ordered In0.5Ga0.5Sb(11-20) slab (space group P3m1, no. 156), 4.4 Å slab by HSE06 -> electron affinity χ 3.55 eV
Sb2SSeTe (space group R3m), sheet, 1 layer by LDA -> hole effective mass (harmonic mean over directions) 0.620 m_0
MgCdSe2 (space group R3m), (11-20) surface, 6.5 Å film by PBEsol -> E_vac − E_VBM 5.85 eV
Cs2GeF6 (space group Fm-3m), (110) surface, 9.7 Å film by PBEsol -> surface formation energy 0.19 J m-2
α-PbO2-type GeO2(001) slab, 4.8 Å slab by PBE -> E_vac − E_VBM 7.70 eV
bcc Fe(001) slab, 8.5 Å slab by r2SCAN -> vacuum work function 3.71 eV; vs lab value: work function = 4.67 eV ((001) face)
Bi1 Sb3 Se2 Te4 (space group Cm, no. 8) by PBE+D3(BJ) -> average layer-to-layer distance 9.809 angstrom
orthorhombic CaCl2 (space group Pnnm), S substituting for Cl, 25% S by HSE06@PBE -> theoretical width of the largest electronic gap close to E_F 3.456 eV, theoretical E_LUMO − E_HOMO 1.794 eV, cell spin magnetic moment 1 μB, maximum site-projected spin moment 0.435 μB; vs lab value: undoped CaCl2 (Pnnm): band gap = 10.5 eV (single crystal, XPS and quantum yield)
2H-PbI2 (space group P-3m1), sheet, 2 layers by HSE06@PBE -> E_vac − E_VBM 6.68 eV
Al2 Ga4 In1 N8 Y1 (space group Cm, no. 8) by PBEsol -> mean atomic volume 12.3 Å³/atom
In1 Sb1, (110) slab, ~11 Å thick by PBE0@PBE -> theoretical E_g (direct) 1.859 eV
Co1 Mn1 Si1(001) slab (space group Pnma, no. 62), 13.6 Å slab by PBEsol -> net spin moment 1.18 Bohr magnetons per atom
Ni2MnIn (space group Fm-3m), (110) surface, 8.6 Å film by PW91 -> density of states N(E) averaged over approximately E_F ± 0.2 eV 0.661 states/eV per atom, spin polarisation near the Fermi level -24.25 %, maximum site-projected spin moment 3.743 μB
Cd2SSe (space group R3m), (11-20) surface, 8.4 Å film by PBEsol -> average nearest-neighbor distance ⟨d_NN⟩ 2.501 angstrom, film thickness t from the outermost nuclear positions 6.955 angstrom, minimum interatomic distance 2.457 angstrom
AlCl3, neutral Cl vacancy in a sheet, 32-atom cell by HSE06@PBE -> electron affinity χ 3.34 eV
HfZrO2STe (space group P21) by MACE-MPA-0 (machine-learned potential) -> ΔE_f -2.30 eV/atom
ordered Au3Sn0.5Ge0.5 (space group Pmm2, no. 25), Pb at the Sn position (Pb_Sn), on 1 of 4 sublattice sites by PET-OMAD-S (machine-learned potential) (remark: doubtful: it relaxed to a cell whose proportions differ from the given one's by over 8%) -> energy of substitution 0.60 eV
Ta(111) slab (space group Im-3m, no. 229), 22.0 Å slab by PBE -> surface formation energy 2.74 J m-2; vs lab value: Ta (bcc, Im-3m): mean surface energy = 2.8 J/m²
zinc-blende AlSb(110) slab, 17.6 Å slab by PBEsol+D3(BJ) -> E_vac − E_VBM 4.83 eV; vs lab value: ionisation energy = 5.15 eV (single crystal, (110) face, photoelectric threshold)
ordered Zr0.5Ti0.5N(110) slab (space group P4/mmm, no. 123), 4.4 Å slab by MACE-MPA-0 (machine-learned potential) -> surface formation energy 1.38 J m-2
Co3 Pd1 Si4 (space group R3, no. 146) by r2SCAN (remark: doubtful) -> density of states N(E) averaged over approximately E_F ± 0.4 eV 0.342 states/eV per atom
Pt1 Se2 Te2 Ti1 (space group Cm, no. 8), nanosheet, thickness of 2 layers by LDA (remark: doubtful) -> electron affinity χ 4.95 eV
S1 Sn1(010) slab (space group Pnma, no. 62), 8.0 Å slab by LDA -> electron affinity χ 4.31 eV; vs lab value: S1 Sn1 (Pnma): electron affinity = 3.65 eV (single crystal, 300 K, XPS and IPES)
Bi2 Ge1 Te4 (space group R3m, no. 160), nanosheet, 1-layer-thick film by rSCAN (remark: doubtful) -> E_vac − E_VBM 4.79 eV
SnSiGe2 (space group Fmm2), (010) surface, 9.9 Å film, hydrogen-capped by PBEsol -> excess energy per unit surface area vs. the bulk and free H2 molecules 0.459 J m-2
rhombohedral LaCrO3, Ga at the Cr position (Ga_Cr), on 1 of 8 sublattice sites by revPBE (remark: doubtful: it includes the strain energy of another functional's geometry) -> energy of substitution 0.73 eV
MgCd2ZnO4 (space group P3m1), neutral Cd-on-Mg antisite, 32-atom cell, from the pure elements by PBEsol -> defect formation energy 3.20 eV
TiSnSe4 (space group P2/m), As substituting for Se (next to 1 Sn and 2 Ti), 1 in 16 by PET-OMat-S (machine-learned potential) (remark: doubtful: it includes the strain energy of another functional's geometry) -> energy of substitution 0.79 eV
tetragonal SrHfO3 (space group I4/mcm), (100) surface, 11.4 Å film by PBE -> E_vac − E_VBM 6.02 eV
Ce1 O3 Sr1(11-20) slab (space group P3m1, no. 156), 3.9 Å slab by MACE-MPA-0+D3(BJ) (machine-learned potential) -> surface formation energy 0.97 J m-2
Ge2 Pt1(100) slab (space group Pnnm, no. 58), 14.6 Å slab by BLYP -> vacuum work function 4.47 eV
rock-salt LiBr (space group Fm-3m) by r2SCAN -> ν (Hill average) 0.226, aggregate compressional wave velocity V_P 3.930 km/s, polycrystalline shear wave velocity 2.338 km/s, Debye temperature from elastic constants 280.6 K; vs lab value: Poisson's ratio = 0.267 (single crystal, 300 K), longitudinal speed of sound = 3.622 km/s (NaCl structure, polycrystal, derived from elastic constants and density, VRH average), transverse speed of sound = 2.07 km/s (at 298 K), Debye temperature = 244 K (300 K, from elastic constants, elastic origin inferred)